Computed values

MgAl2O4 spinel, -3% equibiaxial strain in (110), other strain components zero / DSH / calculated smallest direct gap 9.608 eV
K4NiSb2S8 (P-1), on the lattice of K4NiP2S8 / evGW@r2SCAN / calculated smallest direct gap 3.553 eV
HfZrO4 (Cmmm) / DSH / calculated smallest direct gap 6.255 eV
K3MoO3F3 (R3) / DFT-r2SCAN / calculated smallest direct gap 4.454 eV
KLi2VO4 (I-42m) / DFT-HSE06 / calculated smallest direct gap 5.634 eV
zircon-type LuVO4 (I4_1/amd) / DFT (LDA) / calculated smallest direct gap 2.833 eV; vs observed: band gap = 3.8 eV (single crystal)
ordered GeS0.5Se1.5 (Cm) / GW (G0W0@r2SCAN) / calculated smallest direct gap 2.914 eV
rock-salt CaO, ε_biax = -3% in the (111) plane / DFT-r2SCAN / calculated smallest direct gap 4.445 eV; vs observed: unstrained CaO (NaCl structure, Fm-3m): smallest direct gap = 6.88 eV (2 K, at X)
In2AlGaP3As (Cm), -0.5% biaxial strain in the (010) plane / DD-r2SCANH / calculated smallest direct gap 1.996 eV
CsNa2P (Pmmn) / TASK / calculated smallest direct gap 2.295 eV
Cd3Zn2S4Se (R3m), under uniaxial strain of -1.5% in the [11-20] direction / AM05 / calculated smallest direct gap 0.710 eV
KBC (P63/mmc) / M11 / calculated smallest direct gap 5.426 eV
In3PAs2 (Cmc2_1) / AK13 / calculated smallest direct gap 0.996 eV; vs observed: In3PAs2 (alloy, F-43m): band gap = 0.7 eV (0 K, transmission edge and photoluminescence)
Mg2CuInSe4 (I-42m) / GW (G0W0@HSE06) / calculated smallest direct gap 1.995 eV
Al2TeSe4 (I4/m), pressure: 0.5 GPa / LDA+SOC / calculated smallest direct gap 1.624 eV
CsAuHgTe2 (Cmme) / r2SCAN+rVV10 / calculated smallest direct gap 1.283 eV
RbNaMg2As2 (P4mm), constrained to the KNaMg2As2 lattice / DFT-r2SCAN / calculated smallest direct gap 1.568 eV
ClF (P21/c) / rVV10 / calculated smallest direct gap 1.763 eV
Mg2BeS3 (Cc) / SCAN0 / calculated smallest direct gap 5.565 eV
Nb2Fe3Sn2 (R3m), on the lattice of Nb2Ru3Sn2 / DFT-HSE06 / calculated smallest direct gap 1.231 eV
AgTlS2 (P-4m2) / CAM-B3LYP / calculated smallest direct gap 2.976 eV
ScPO4 (P21/c), on the lattice of ScSbO4 / DSH / calculated smallest direct gap 5.068 eV
XeF2 (I4/mmm), pressure: 6 GPa / DSH+SOC / calculated smallest direct gap 5.555 eV
Cd4Hg2STe5 (P3m1), ε_biax = +2% in the (0001) plane / DFT-r2SCAN / calculated smallest direct gap 0.177 eV
Cd2Zn3S3Te2 (R3m) / r2SCAN0 / calculated smallest direct gap 1.508 eV
ordered Cd0.25Hg0.75Te (I-42m), applied [001]–[110] shear of +4.5% / r2SCAN0 (remark: doubtful) / calculated smallest direct gap 0.891 eV
zinc-blende BeSe (F-43m), +0.5% biaxial strain in the (001) plane / DFT-HSE06 / calculated smallest direct gap 5.319 eV; vs observed: unstrained BeSe (zincblende, F-43m): smallest direct gap = 5.5 eV (direct gap at zone centre)
Al4TeSeS2 (R3m) / GW (G0W0@r2SCAN) / calculated smallest direct gap 2.561 eV
Cs2FeCdC6N6 (Fm-3m) / mBEEF / calculated smallest direct gap 4.973 eV
NaYO2 (P6_3/mmc), under uniaxial strain of -1% in the [11-20] direction / DFT-HSE06 / calculated smallest direct gap 5.695 eV / energy relative to the unstrained cell 0.927 meV/atom / uniaxial stress, positive in tension -2.129 GPa
HgCd3STe3 (R3m) / DFT-HSE06 / calculated smallest direct gap 0.615 eV / hole mass (harmonic mean over directions) 0.172 m_e
KHgBiBr3Cl3 (P1) / DFT-HSE06 / calculated smallest direct gap 3.921 eV